Li2UTe3 (C2/m) | PBEsol | formation energy from the elements: -0.74 eV/atom
V5Ru4Co (P4/mmm), under biaxial strain of -0.75% in the (001) plane | r2SCAN | theoretical band-gap energy: 0.00 eV
monoclinic BaBiO3 (C2/m), uniaxially strained by +1.5% along [001] | HSE06 | volume: 16.5 Å3/atom; vs experiment: unstrained BaBiO3 (C2/m): volume = 16.35 Å³/atom (diffraction)
MnFeCo4Ga2 (R-3m), R-3m atomic arrangement with 100% mixed pairs | PBEsol+DMFT | maximum long-time d-shell magnetic moment in the paramagnetic phase: 3.377 μB | largest instantaneous d-shell magnetic moment: 3.573 μB
CsSe3 (P-1) | r2SCAN | formation energy from the elements: -0.65 eV/atom
Zr3IrPdIn3 (P-6) | PBEsol | volume: 19.9 Å3/atom
C7H8S (P2_1), under biaxial strain of +1.2% in the (010) plane | r2SCAN+D3(BJ) | volume: 10.3 Å3/atom
L21 Co2MnGa, under biaxial strain of +3.6% in the (001) plane | rMGGAC | theoretical band-gap energy: 0.00 eV; vs experiment: unstrained Co2MnGa (Fm-3m): band gap = 0 eV (a metal, no gap)
AsFBr2 (Cm) | rev-vdW-DF2 | mean distance between the Br site and its first-shell neighbors: 2.442 Å
PO2 (P2_1/c) | rev-vdW-DF2 (remark: doubtful: two programs disagree under rev-vdW-DF2) | νH: 0.174
Mn3B (Pnma) | MACE-MPA-0 (machine-learned potential) | volume: 9.6 Å3/atom
VSnPtTe6 (Cm) | LDA | net magnetization: 0.19 μB/atom